Calculated properties

Formula & Space group & System & Method & Remark & Result & observed \\
\hline
Pb4GeS5 & I4 & -1.6% biaxial strain in the (001) plane & hybrid DFT (HSE06) & - & calculated bandgap energy 1.00 eV & - \\
W & - & - & hybrid DFT (HSE06) & - & density of electronic states g(E) within roughly 0.2 eV on either side of the Fermi level 0.284 states/eV per atom; average Fermi velocity 10.26 10⁵ m/s & - \\
triclinic C$_{6}$H$_{3}$I$_{2}$NSe$_{3}$ & P$\bar{1}$, #2 & +3% strain applied along the [010] axis & r2SCAN+D3(BJ) & - & cell parameter a 7.199 angstrom; b lattice parameter 8.354 angstrom; unit-cell parameter c 9.995 angstrom; density ρ 3.480 g/cm³; average nearest-neighbour interatomic distance 1.484 angstrom; distance from iodine to the closest atom in its first coordination shell 2.106 angstrom & - \\
Sc4BiSe3 & Cmmm & - & hybrid DFT (HSE06) & - & density of electronic states g(E) within roughly 0.4 eV on either side of the Fermi level 0.422 states/eV per atom & - \\
orthorhombic Fe$_{8}$Rh$_{3}$Pt$_{2}$Ni$_{3}$ intermetallic & Amm2, #38 & - & DFT (PBEsol) & - & density of electronic states g(E) within roughly 0.4 eV on either side of the Fermi level 1.075 states/eV per atom; spin polarization near E$_{F}$ -9.55 %; largest atomic spin magnetic moment 2.723 μ_B & - \\
monoclinic B$_{2}$SbAs & Cm, #8 & - & DFT (PBEsol) & - & volume per atom 15.7 Å3/atom & - \\
orthorhombic LiGeNO & Pmmn, #59 & keeping the LiSnNO lattice & PBE0-1/3 & - & calculated minimum direct energy gap 3.180 eV & - \\
CaMg6Lu & P-6m2 & - & DFT (r2SCAN) & - & elastic stiffness c33 83.87 GPa; elastic stiffness c44 23.39 GPa; VRH Poisson's ratio 0.311; longitudinal sound speed in the polycrystalline material 4.479 km/s; S-wave velocity of the polycrystalline material 2.347 km/s; Debye temperature (elastic) 266.1 K & - \\
orthorhombic iridium cobalt platinum silicide (IrCo$_{2}$PtSi$_{4}$) & Pmmm, #47 & keeping the IrCo$_{2}$NiSi$_{4}$ lattice & DFT (r2SCAN) & - & average nearest-neighbour interatomic distance 2.451 angstrom; average Pt-site bond length (14 nearest neighbors) 2.632 angstrom & - \\
monoclinic Co$_{4}$PdCu intermetallic & Cm, #8 & - & DFT (r2SCAN) & - & density of electronic states g(E) within roughly 0.2 eV on either side of the Fermi level 0.782 states/eV per atom; spin polarization near E$_{F}$ -66.33 %; largest atomic spin magnetic moment 2.005 μ_B & - \\
C8H12 & C2/c & - & r2SCAN+D3(BJ) & - & cell parameter a 14.51 angstrom; b lattice parameter 5.962 angstrom; unit-cell parameter c 8.709 angstrom; density ρ 1.116 g/cm³; average nearest-neighbour interatomic distance 1.126 angstrom; β angle of the conventional unit cell 121.3 degrees & b = 6.072 Å (103 K, diffraction, on the paper's own axes) \\
tetragonal MnFe$_{5}$Pd$_{2}$ intermetallic & I4/mmm, #139 & - & WC & - & density of electronic states g(E) within roughly 0.2 eV on either side of the Fermi level 1.167 states/eV per atom; spin polarization near E$_{F}$ -39.21 %; largest atomic spin magnetic moment 3.015 μ_B & - \\
monoclinic ordered W$_{0.75}$Mo$_{0.25}$SeTe & Cm, #8 & +2% strain applied along the [100] axis & DFT (r2SCAN) & - & calculated bandgap energy 1.09 eV & - \\
monoclinic niobium oxide (Nb$_{2}$O$_{5}$) & C2/m, #12 & [100], [010] shear strain component = +2.25% & DFT (r2SCAN) & - & conduction-band effective mass 0.76 m₀ & unstrained Nb2O5 (phase not stated): electron mass = 3 m_e (density-of-states) \\
monoclinic Pb$_{3}$Mg$_{3}$Se$_{2}$Te$_{4}$ & Cm, #8 & - & DFT (PBEsol) & - & average Pb-site bond length (4 nearest neighbors) 3.040 angstrom & - \\
hexagonal scandium manganese tin nitride (ScMnSnN) & P$\bar{6}$m2, #187 & - & DFT (r2SCAN) & - & E$_{f}$ -0.89 eV atom⁻¹ & - \\
SiGe & P-6m2 & -0.75% biaxial strain in the (10-10) plane & Tersoff (force field) & without LO-TO splitting & highest Γ-point phonon frequency 513 cm⁻¹ & Si0.5Ge0.5 (diamond-type random alloy, Fd-3m): highest zone-centre phonon = 490 cm⁻¹ (film, 300 K, Raman scattering) \\
hexagonal ZnAu$_{2}$Ga intermetallic & P6$_{3}$/mmc, #194 & - & DFT (r2SCAN) & - & density ρ 12.60 g/cm³; average nearest-neighbour interatomic distance 2.675 angstrom; cell parameter a 4.320 angstrom; unit-cell parameter c 8.629 angstrom; average Zn-site bond length (8 nearest neighbors) 2.868 angstrom & - \\
Co4Ni3Pd & P2/m & - & DFT (PBEsol) & - & net magnetization 1.13 μB/atom & - \\
Co2Si-type Sr$_{2}$Ge & - & - & WC & - & conduction-band effective mass 0.11 m₀ & - \\
Al3B2Sb5 & I-4m2 & -1.5% biaxial strain in the (001) plane & hybrid DFT (HSE06) & - & cell parameter a 3.999 angstrom; unit-cell parameter c 29.94 angstrom; density ρ 4.935 g/cm³; average nearest-neighbour interatomic distance 2.475 angstrom; distance from boron to the closest atom in its first coordination shell 2.350 angstrom; distance from boron to the furthest atom in its first coordination sphere 2.361 angstrom & - \\
TaNb2MoS8 & P-6m2 & - & HSE06+D3(BJ) & - & density of electronic states g(E) within roughly 0.4 eV on either side of the Fermi level 0.425 states/eV per atom & - \\
B2 CaO & - & - & rSCAN & - & conduction-band effective mass 0.62 m₀ & CaO (phase not stated): electron mass = 0.68 m_e (700 to 800 K, polaron, Hall mobility) \\
cubic Fe$_{5}$Al$_{3}$ intermetallic & Im$\bar{3}$m, #229 & (001)-plane biaxial strain: +1% & PET-OMat-S (machine-learned potential) & - & volume per atom 11.7 Å3/atom & - \\
monoclinic Os$_{3}$Pd$_{4}$ intermetallic & C2/m, #12 & keeping the Fe$_{3}$Pd$_{4}$ lattice & hybrid DFT (HSE06) & - & density of electronic states g(E) within roughly 0.2 eV on either side of the Fermi level 0.759 states/eV per atom & - \\
MgHf4InC2 & P-6m2 & - & PET-OMat-S (machine-learned potential) & - & E$_{f}$ -0.64 eV atom⁻¹ & - \\
HP1-SiS$_{2}$ & P2$_{1}$/c, #14 & [010], [100] shear strain component = +2.4% & rev-vdW-DF2 & - & directional harmonic mean hole mass ⟨1/m$_{h}$*⟩⁻¹ 1.382 m₀; strain energy per atom 0.479 meV/atom; shear stress component 0.284 GPa & - \\
tetragonal AgHg$_{5}$Cu intermetallic & I4mm, #107 & - & DFT (PBEsol) & - & density of electronic states g(E) within roughly 0.2 eV on either side of the Fermi level 0.329 states/eV per atom & - \\
orthorhombic iron gold fluoride (FeAu$_{3}$F$_{7}$) & Cmmm, #65 & - & DFT (r2SCAN) & - & calculated bandgap energy 0.00 eV & - \\
tetragonal TiCoCu intermetallic & I4mm, #107 & - & DFT (PBEsol) & - & net magnetization 0.10 μB/atom & - \\
CaSiSeO6 & P312 & - & DFT (r2SCAN) & - & elastic stiffness c33 173.9 GPa; elastic stiffness c44 57.73 GPa; VRH Poisson's ratio 0.262; longitudinal sound speed in the polycrystalline material 7.814 km/s; S-wave velocity of the polycrystalline material 4.436 km/s; Debye temperature (elastic) 659.4 K & - \\
gamma-MoC & - & (0001)-plane biaxial strain: +0.75% & hybrid DFT (HSE06) & - & calculated bandgap energy 0.00 eV & unstrained MoC (NaCl type, Fm-3m): band gap = 0 eV (a metal, no gap) \\